Computed values

r2SCAN gives SrMgAl2Ge2 in P-3m1 a cell volume per atom of 21.6 Å^3/atom.

r2SCAN predicts that LaYFe4 in F-43m has a cell volume per atom of 17.2 Å^3/atom.

r2SCAN+rVV10 predicts that C12H12Cl2CuN8O8 in C2/m has a cell volume per atom of 10.0 Å^3/atom. In experiments on C12H12Cl2CuN8O8 (C2/m), the volume is 10.77 Å³/atom (296 K, diffraction).

r2SCAN predicts that V4Mn3Ru in Pmmm has a cell volume per atom of 13.4 Å^3/atom.

r2SCAN+U gives Rb2UF6 in Immm a cell volume per atom of 18.9 Å^3/atom. When Rb2UF6 (Cmcm) is measured, the volume is 17.70 Å³/atom (diffraction).

r2SCAN gives Ca2Pd2ZnGa in Ibam a cell volume per atom of 21.1 Å^3/atom.

r2SCAN+rVV10 gives Ta3TeI4Cl3 in P3m1 a cell volume per atom of 29.2 Å^3/atom.

r2SCAN gives Sr2Ni3 in Cmce a cell volume per atom of 20.0 Å^3/atom.

r2SCAN predicts that Ru3CuAl4 in Pmmm has a cell volume per atom of 13.2 Å^3/atom.

r2SCAN+U predicts that GdCu3Mn4O12 in Im-3 has a cell volume per atom of 9.6 Å^3/atom.

r2SCAN gives V3Rh3Pd2 in Pmmm a cell volume per atom of 13.9 Å^3/atom.

r2SCAN predicts that RbSrF3 in P4/mbm has a cell volume per atom of 20.2 Å^3/atom.

r2SCAN predicts that Sc2Cr2C3 in C2/m has a cell volume per atom of 11.7 Å^3/atom.

r2SCAN gives Mg3AgAu2 in P4/mmm a cell volume per atom of 17.7 Å^3/atom.

r2SCAN predicts that Ca4Ir8As7 in P21/m has a cell volume per atom of 18.6 Å^3/atom. As measured, it has a volume of 18.55 Å³/atom (diffraction).

r2SCAN+rVV10 gives Cs2NaPuCl6 in I4/m a cell volume per atom of 31.3 Å^3/atom.

r2SCAN gives PdAu2Ga2 in C2/m a cell volume per atom of 16.2 Å^3/atom.

r2SCAN predicts that Y6Ir2Ga in Immm has a cell volume per atom of 25.6 Å^3/atom.

r2SCAN+rVV10 predicts that Rb3Pu2ZrSe6 in C2/m has a cell volume per atom of 30.2 Å^3/atom.

r2SCAN gives Zn3Al24O40 in Cm a cell volume per atom of 9.4 Å^3/atom.

r2SCAN predicts that Ni6ZnAl3 in P21/m has a cell volume per atom of 11.4 Å^3/atom.

r2SCAN gives Sr3LaNb3O12 in R3 a cell volume per atom of 13.3 Å^3/atom.

r2SCAN predicts that Pd2Ag5Ga in Pbam has a cell volume per atom of 16.3 Å^3/atom.

r2SCAN+rVV10 gives C4H4IN3 in Cmce a cell volume per atom of 11.9 Å^3/atom. Measurements on it find a volume of 12.66 Å³/atom (295 K, diffraction).

r2SCAN+rVV10 predicts that C12H8N2O4S3 in P-1 has a cell volume per atom of 11.1 Å^3/atom.

r2SCAN gives Au5Ge2Bi2 in C2/m a cell volume per atom of 23.8 Å^3/atom.

r2SCAN predicts that PbYF5 in C2/c has a cell volume per atom of 14.0 Å^3/atom.

r2SCAN+rVV10 predicts that LiNpI6 in P-31m has a cell volume per atom of 39.4 Å^3/atom.

r2SCAN+rVV10 gives Mg2BeBr6 in C2/c a cell volume per atom of 29.5 Å^3/atom.

r2SCAN gives Pd13Ag3 in Amm2 a cell volume per atom of 15.3 Å^3/atom.

r2SCAN predicts that Y2ScMgC in P4/mmm has a cell volume per atom of 23.1 Å^3/atom.

r2SCAN gives Sr2IrAuN in P4/mmm a cell volume per atom of 22.1 Å^3/atom.